{"formula": "TiSnS4", "sg": "Pc", "case": "on the lattice of ZrSnS4", "xc": "HSE06", "theoretical electronic band gap [eV]": 0.53}
{"formula": "Ta2NbN3", "sg": "P-62m", "xc": "r²SCAN", "formation enthalpy [eV per atom]": -1.38}
{"formula": "Pb3HgSe4", "sg": "R-3m", "xc": "MACE-MPA-0 (machine-learned potential)", "remark": "without LO-TO splitting", "ω_max(Γ) [cm^-1]": 155}
{"formula": "LiScF4", "sg": "R-3m", "xc": "PBE", "lowest Γ-point phonon frequency excluding acoustic modes (imaginary reported as negative) [cm^-1]": -154.9}
{"formula": "CaFe3Ru4O12", "sg": "Im-3", "xc": "r²SCAN", "magnetic moment [μ_B/atom]": 1.00}
{"formula": "LiMgBi", "sg": "P4/nmm", "xc": "optB88-vdW", "formation enthalpy [eV per atom]": -0.42}
{"formula": "B5AlN6", "sg": "P3m1", "xc": "PET-OMAD-S (machine-learned potential)", "G_VRH [GPa]": 235.2, "VRH-averaged elastic modulus E [GPa]": 566.3, "elastic stiffness c11 [GPa]": 701.8, "elastic stiffness c12 [GPa]": 150.4, "elastic stiffness c13 [GPa]": 65.18, "elastic stiffness c33 [GPa]": 912.1}
{"formula": "NiRu", "sg": "R-3m", "xc": "PBE", "DOS within ~0.2 eV of EF [states/eV per atom]": 1.309, "Fermi-surface average of vF [10⁵ m/s]": 3.707}
{"formula": "NbTiMo2Si8", "sg": "Pm", "xc": "PBEsol", "V/N [Å3/atom]": 13.9}
{"formula": "Ag5CdSn2", "sg": "Pmm2", "xc": "PBEsol", "DOS within ~0.2 eV of EF [states/eV per atom]": 0.250}
{"formula": "TaWSe2S2", "case": "atomically thin sheet", "xc": "PBEsol", "formation enthalpy [eV per atom]": -0.83}
{"formula": "ordered Hf0.5Zr0.5GeO4", "sg": "I-4", "case": "+0.5% strain applied along the [110] axis", "xc": "PET-MAD-S 1.6 (machine-learned potential)", "elastic strain energy [meV atom⁻¹]": 0.257, "σ_uniaxial (tensile > 0) [GPa]": 1.522}
{"formula": "pyrite-type FeTe2", "sg": "Pa-3", "xc": "PBE", "lowest Γ-point phonon frequency excluding acoustic modes (imaginary reported as negative) [cm^-1]": 96.65}
{"formula": "SnO", "case": "atomically thin sheet, -1% uniaxial strain along the shortest lattice vector", "xc": "r²SCAN", "ionisation energy [eV]": 5.77}
{"formula": "B3As2Sb", "sg": "Imm2", "case": "Cm atomic arrangement", "xc": "PBE0@PBE", "theoretical electronic band gap [eV]": 2.05}
{"formula": "K4CuAgP2", "sg": "C2/m", "xc": "HSE06", "theoretical electronic band gap [eV]": 1.70}
{"formula": "ScIn2AlO6", "sg": "R3", "case": "under biaxial strain of -1.2% in the (0001) plane", "xc": "MACE-MPA-0+D3(BJ) (machine-learned potential)", "V/N [Å3/atom]": 11.3}
{"formula": "ordered ZnIn0.5Al1.5O4", "sg": "Cm", "case": "under biaxial strain of -3% in the (010) plane", "xc": "SevenNet-0 (machine-learned potential)", "V/N [Å3/atom]": 10.5}
{"formula": "cubic CsSnBr3", "xc": "PBE+SOC", "bulk modulus B0 [GPa]": 19}
{"formula": "MnCoAl2", "sg": "P4/mmm", "xc": "PBE", "DOS within ~0.2 eV of EF [states/eV per atom]": 0.670, "Fermi-surface average of vF [10⁵ m/s]": 2.865, "spin polarization near the Fermi level [%]": -67.83, "max. atomic spin moment ms [μ_B]": 1.654}
{"formula": "CuCr2S4", "sg": "Fd-3m", "case": "starting from the Fd-3m phase", "xc": "PBEsol", "magnetic moment [μ_B/atom]": 0.72, "lab value": "saturation moment per atom = 0.657 μB (spinel, 4.5 K)"}
{"formula": "IrCoNi2Al4", "sg": "Pmmm", "xc": "r²SCAN", "DOS within ~0.2 eV of EF [states/eV per atom]": 0.438}
{"formula": "wurtzite CdTe", "sg": "P63mc", "xc": "PBE", "theoretical electronic band gap [eV]": 0.59, "lab value": "CdTe (P63mc): band gap = 1.47 eV (film, UV-Vis absorption)"}
{"formula": "TaNbTiN3", "sg": "P-62m", "xc": "PBE", "DOS within ~0.4 eV of EF [states/eV per atom]": 0.259}